Compound; Space group; Case; Theory; Remark; Result; experimental value
ordered Si0.5Sn0.5; R3m; (0001) biaxial strain, ε = -3%; PBE; -; calculated VBM–CBM gap 0.39 eV; -
AlIrRuTi; P4mm; +2% [110] uniaxial strain; PBE; -; mean atomic volume 14.4 A^3/atom; -
ordered Hf0.75Zr0.25O2; P-42m; -; PBEsol; doubtful: two programs disagree under PBEsol; static εr 60.8; -
ordered Ge0.4Si0.6; C2/m; (001) biaxial strain, ε = -1%; Tersoff (force field); -; "elastic strain energy 2.245 meV/atom; mean in-plane stress σ∥ (positive = tensile) -1.736 GPa"; -
Sr2SiCO6; R32; -; SevenNet-l3i5+D3(BJ) (machine-learned potential); -; lowest ω_opt(Γ) (< 0 if imaginary) 58.26 cm-1; -
ZnCdAsI; R3m; (0001) biaxial strain, ε = -1%; PBEsol; -; lowest ω_opt(Γ) (< 0 if imaginary) 37.23 cm-1; -
Sn2GePb; Pmm2; +2.4% shear, axes [010] and [001]; PET-OMAD-S (machine-learned potential); -; "elastic strain energy 1.233 meV/atom; shear stress 0.511 GPa"; -
ordered WS0.75Se1.25; Pm; +3.6% shear, axes [010] and [001]; MACE-MPA-0+D3(BJ) (machine-learned potential); -; "elastic strain energy 1.168 meV/atom; shear stress 0.507 GPa"; -
GaAlN2; Pmn21; -; PBEsol; -; "lowest ω_opt(Γ) (< 0 if imaginary) 156.4 cm-1; average electronic part of the relative permittivity 5.129; static refractive index n(0) averaged over directions 2.265"; Al0.5Ga0.5N (alloy, P63mc): electronic permittivity 4.4 (film, in the basal plane, infrared ellipsometry)
Al3Zr3C5; P63/mmc; -; PET-OMat-S (machine-learned potential); -; mean atomic volume 12.3 A^3/atom; -
Zn5MgO6; R3; -; PBE0@PBE; -; calculated lowest direct bandgap 3.718 eV; -
ordered In0.5Al0.5Sb; P3m1; +2% [11-20] uniaxial strain; LDA; -; "reciprocal of the direction-averaged inverse hole effective mass 0.088 m0; elastic strain energy 2.717 meV/atom; longitudinal stress in uniaxial tension (+) or compression (−) 1.391 GPa"; -
Ti2NbHfO8; P422; -; PBE; -; maximum site-projected spin moment 0.590 μ_B; -
AlScO3; R3c; -; PBE; -; reciprocal of the direction-averaged inverse hole effective mass 1.103 m0; -
Zn2Cd2MgTe5; R3m; -; PBE; -; reciprocal of the direction-averaged inverse hole effective mass 0.227 m0; -
Ti2Pd3AlI2; I-4m2; -; r2SCAN+rVV10; doubtful: it includes the strain energy of another functional's geometry; heat of formation -0.61 eV atom⁻¹; -
Ni3Co2Fe; C2/m; under 10 GPa pressure; EAM (force field); -; mean atomic volume 10.5 A^3/atom; -
Mn4CdS5; R-3m; +1.5% biaxial strain in (0001), no Poisson relaxation; PBEsol; -; total magnetic moment per atom 1.73 Bohr magnetons per atom; -
ferroelectric TaLiO3; R3c; -1% [11-20] uniaxial strain; CHGNet 0.3.0 (machine-learned potential); -; mean atomic volume 10.9 A^3/atom; unstrained TaLiO3 (R3c): volume 10.56 Å³/atom (diffraction)
ordered Sn0.5Si0.5O2; C2; -; SevenNet-0 (machine-learned potential); -; mean atomic volume 18.4 A^3/atom; -
Mn2Ag2Ge2O7; Ama2; -; PBE+U; -; maximum site-projected spin moment 4.580 μ_B; -
WTi3Si2Ta2; Pm; -; PBEsol; -; "mass density 9.906 g/cm3; mean nearest-neighbor separation 2.607 angstrom; unit-cell parameter a 4.445 angstrom; length of lattice vector b 3.363 angstrom; c-axis lattice parameter 8.364 angstrom; cell angle beta (conventional cell) 91.67 deg"; -
Ni; -; -; PBEsol; doubtful; bulk modulus 228 GPa; bulk modulus 186 GPa (300 K)
In3AlB2N6; Amm2; -; rev-vdW-DF2; -; mean atomic volume 13.5 A^3/atom; -